Task: estimate the PBEsol result for a neutral Fe vacancy in TiFe4Zn (F-43m) (24-atom cell) (remark: doubtful).
Answer: DOS near EF (about ±0.4 eV) 0.941 states/eV per atom, electron spin polarization in an energy window around EF -6.08 %, net magnetic moment of the simulation cell (spin only) 19.77 μB and maximum spin magnetic moment on a single atom 1.660 μB

Q: What does r2SCAN+D3(BJ) give for Br substituting for S (site 3 of 4) in TaReS4 (P-1) (1 in 24)?
A: The DOS near EF (about ±0.4 eV) is 0.238 states/eV per atom.

Q: What does PBEsol+DMFT give for Mo6 Nb2 Ti1 (P-1, No. 2)?
A: The computed energy band gap is 0.00 eV.

Task: estimate the r2SCAN+SOC result for Hf5Ir3 (P63/mcm).
Answer: DOS near EF (about ±0.4 eV) 0.817 states/eV per atom

Task: estimate the r²SCAN result for Au replacing In (Au(In)) in corundum-type indium(III) oxide (R-3c, No. 167) (25% Au).
Answer: computed largest spacing between adjacent energy levels near the Fermi level 0.531 eV and computed gap between the highest occupied and lowest unoccupied levels 0.531 eV
In experiments on undoped In2O3 (rhombohedral (corundum-type), from the matched diffraction card and hexagonal indexing, R-3c), the optical gap is 3.08 eV (powder, UV-visible absorption).

Q: What does r2SCAN+SOC give for a (1 1 0)-oriented surface of Ca1 Ga2 Ni1 (Cmcm, No. 63) (11.2 Å film)?
A: The work function is 4.52 eV.

Task: estimate the PBEsol result for a neutral vacant Y site (Va(Y)) (next to 4 Mg and 8 Y) in Ca1 Mg1 Y2 (P4mm, No. 99) (32-atom cell, from the pure elements).
Answer: formation energy 2.02 eV

Q: What does r²SCAN give for a (0001) film of Cr3N2 (about 7 Å thick)?
A: The DOS near EF (about ±0.2 eV) is 0.904 states/eV per atom.